Lattice constant c, by material and method

### DyCo2Si2 (I4/mmm)
| source | value | notes |
|---|---|---|
| PBEsol | 9.639 Å | calculated |
| measured | 9.748 Å | diffraction |
| measured | 9.75 Å | diffraction |

### ThAl2 (P6/mmm)
| source | value | notes |
|---|---|---|
| r2SCAN | 4.19 Å | calculated |
| measured | 4.162 Å | AlB2 type |
| measured | 4.164 Å | AlB2 type, X-ray powder diffraction |
| measured | 4.173 Å | C32 |

### solid hydrogen peroxide (HO) (P41212)
| source | value | notes |
|---|---|---|
| HSE06+D3 | 7.617 Å | calculated |
| measured | 8 Å | tetragonal, below -0.9 C |
| measured | 7.832 Å | single crystal, 110 K, neutron diffraction |

### CePd2In (P63/mmc)
| source | value | notes |
|---|---|---|
| PBEsol | 8.876 Å | calculated |
| measured | 9.197 Å | diffraction |

### UIrAl (P-62m)
| source | value | notes |
|---|---|---|
| PBEsol | 4.085 Å | calculated |
| measured | 4.014 Å | 295 K |

### anti-CdI2-type Ti2O
| source | value | notes |
|---|---|---|
| PBEsol | 4.728 Å | calculated |
| r2SCAN | 4.816 Å | calculated |
| PBE | 4.808 Å | calculated |
| measured | 4.845 Å | anti-CdI2 type, 298 K |

### SmBi2O4Cl (P4/mmm)
| source | value | notes |
|---|---|---|
| PBEsol | 8.91 Å | calculated |
| measured | 8.95 Å | - |

### palmierite-type Ba3Nb2O8
| source | value | notes |
|---|---|---|
| PBE | 21.44 Å | calculated |
| PBEsol | 21.28 Å | calculated |
| r2SCAN | 21.36 Å | calculated |
| HSE06 | 21.19 Å | calculated |
| measured | 21.289 Å | diffraction |